First-principles data

We ran r²SCAN on the (010) surface plane of orthorhombic Sr5NiPd3Zn (space group No. 36) (nonmagnetic calculation) and found that its work function is 2.2 eV.
We ran r²SCAN on trigonal Ni2ZnSn2 (space group No. 164) and found that its volume is 16 Å³/atom.
When HoIr2Si2 (space group P4/nmm) is calculated with r²SCAN (remark: 4f moments left out), the net magnetic moment is 0.0 μB/atom.
We ran the study of a defect in DD-RSH-CAM (with r²SCAN's lattice and size correction) on H at an interstitial site (H_i) in hexagonal LiCdBO3 (space group No. 174) and found that its interstitial hydrogen's donor level below the conduction-band bottom, by DD-RSH-CAM is 1.02 eV, its defect's acceptor level by DD-RSH-CAM, above the valence-band top is 4.90 eV, its defect's deepest level by DD-RSH-CAM, from the nearer band edge is 1.02 eV and its formation energy of interstitial H⁺ at the valence-band top, from H2 gas, by DD-RSH-CAM is -2.93 eV.
When Cu2S (space group Cmcm) is calculated with HSE, the theoretical least direct gap is 1.68 eV. As measured, Cu2S (monoclinic low chalcocite, P21/c) has a smallest direct gap of 1.47 eV (nanostructure, film, UV-visible reflectance).
When hexagonal Ti2TaPbC2 (space group No. 194) is calculated with r²SCAN, the theoretical band gap is 0.0 eV.
When tetragonal AgZn2InS4 (space group No. 121) is calculated with HSE, the theoretical band gap is 2.2 eV. Experimentally, Ag0.5In0.5ZnS2 (alloy) has an optical gap of 1.95 eV (solid solution of ZnS and AgInS2).
We ran r²SCAN on the (100) surface plane of orthorhombic Sc2Hf3Ir3Cu2Sn2Sb3 (space group No. 44) and found that its surface energy is 1.7 J/m2.
We ran r²SCAN+rVV10 on the (100) surface plane of orthorhombic In3AsSe3 (space group No. 25) and found that its surface energy is 0.6 J/m2.
When tetragonal LaTa2W2O11Cl2 (space group No. 139) is calculated with r²SCAN+D4 (remark: the magnetic order is undecided), the net magnetic moment is 0.0 μB/atom.
We ran r²SCAN+rVV10 on triclinic TcB6O12 (space group No. 2) and found that its shear modulus is 28 GPa and its Young's modulus is 71 GPa.
When ilmenite-type CaSnO3 is calculated with HSE, the theoretical least direct gap is 5.07 eV.
When the (110) surface of Ga7AlP8 (space group F-43m) is calculated with r²SCAN, the surface energy is 0.9 J/m2.
We ran r²SCAN on the (110) surface plane of orthorhombic B4AsP3 (space group No. 31) and found that its surface energy is 1.6 J/m2.
We ran HSE on Li2BeB4C4 (space group P21/m) and found that its theoretical band gap is 1.2 eV.
When the (10-10) surface plane of hexagonal Ga2O3 (space group No. 169) is calculated with r²SCAN, the surface energy is 1.2 J/m2.
When Bi3PtGe2O11 (space group P222) is calculated with r²SCAN, the net magnetic moment is 0.0 μB/atom.
We ran r²SCAN on the (001) surface plane of monoclinic FeV3N4 (space group No. 8) and found that its surface energy is 1.8 J/m2.
When orthorhombic SrNiO2 (space group No. 63) is calculated with r²SCAN, the density is 5.36 g/cm³ and the cohesive energy is 5.08 eV/atom.
We ran GGA-PBEsol on tetragonal Ti2ZnAl (space group No. 123) and found that its theoretical band gap is 0.0 eV.
We ran HSE06+D3 on tetragonal ordered InAs0.25P0.75 (space group No. 121) and found that its theoretical least direct gap is 1.34 eV, its theoretical band gap with spin-orbit coupling is 1.28 eV, its density is 5.13 g/cm³ and its energy above competing phases is 4 meV/atom.
When tetragonal CsRh48Te8 (space group No. 111) is calculated with r²SCAN+rVV10, the net magnetic moment is 0.0 μB/atom.
We ran r²SCAN on triclinic Sc6HfNb5O24 (space group No. 2) and found that its shear modulus is 68 GPa and its Young's modulus is 180 GPa.
We ran r²SCAN on monoclinic Cr4ZrN5 (space group No. 12) and found that its net magnetic moment is 0.0 μB/atom.